Computed values

Compound  Symmetry  Case  Functional  Remark  Calculated electronic band gap [eV]  measured
GaInSeTe  Fmmm, orthorhombic  +2.25% biaxial strain in (001), no Poisson relaxation  r2SCAN+rVV10  doubtful: the gap is so narrow that the bands may be crossed or inverted  0.1  -
MoS3SeW  P3m1, trigonal  -2.4% uniaxial deformation along [0001]  HSE06@PBE  -  1.0  -
Mo2S2SeTe  -  2D slab  HSE06  -  1.8  -
ordered Hf0.2Zr0.8N  I4/m, tetragonal  -1.5% uniaxial deformation along [001]  WC  -  0.0  -
Cu2InO4Sc  P-3m1, trigonal  at the lattice parameters of Cu2InAlO4  revPBE  -  0.8  -
AlGaS3  Cm, monoclinic  -  HSE06@PBE  -  2.3  -
ScAlO3  R3c  at 2.5 GPa  PBEsol  -  4.8  -
w-BN  P63mc  -1% uniaxial strain along [11-20]  PBE+D3(BJ)  -  5.1  unstrained BN (h-BN, P63/mmc): band gap 6.1 eV
In2AuSb3  P-3m1  -  PBE  -  0.0  -
ordered Ge0.5Si2.5N4  Pm, monoclinic  -3% biaxial strain parallel to (010)  HSE06+D3(BJ)  -  5.2  -
NaPSn  P6_3mc, hexagonal  -  RPBE  -  0.6  optical gap 0.95 eV (from a Tauc plot for an indirect gap, at an unstated temperature, by diffuse reflectance)
akimotoite (MgSiO3)  R-3  +3% biaxial strain in the (0001) plane, other dimensions held  r2SCAN  -  6.2  unstrained MgSiO3 (enstatite, Pbca): band gap 8.8 eV (300 K, normal-incidence specular reflectance)
Hf2O8TiZr  Pmm2, orthorhombic  -  PBE  -  2.7  -
zinc-blende magnesium telluride  -  -  PBEsol  -  2.3  band gap 3.5 eV (quoted in the Experimental column of Table 1)
AlAs2In2Sb  P3m1, trigonal  -  B3LYP  doubtful: the run may have ended in a false, metastable or unconverged electronic or spin state  0.0  -
Si5GeP8  Cc  -  LDA  -  0.5  -
AlI2Pd4Ti  Imm2, orthorhombic  -  LDA  -  0.0  -
Cd2GeO6Sn  R3, rhombohedral  -  LAK  -  1.9  -
SSeZr  -  2D slab  PBE  -  0.7  -
anatase titanium(IV) oxide  I4_1/amd, tetragonal  -1.2% biaxial strain parallel to (001)  GW (G₀W₀@PBEsol)  -  3.8  unstrained TiO2 (anatase, I41/amd): band gap 3.2 eV (bulk)
SrTiO3  Amm2  -  PBE  -  2.0  SrTiO3 (Pm-3m): band gap 3.2 eV (powder, photoelectrochemical photocurrent spectrum)
titanium monosilicide (TiSi)  Fm-3m, cubic  -  r2SCAN  -  0.0  TiSi (Pnma): band gap 0 eV (metallic, no gap)
HfLaNO2  Pmma, orthorhombic  P = 12 GPa  PBE0@PBE  -  3.2  HfLaNO2 (Pnma) at ambient pressure: band gap 3.35 eV
HfZrNb2O8  P2/m  +3% uniaxial strain along [010], other dimensions held  PBE  -  0.0  -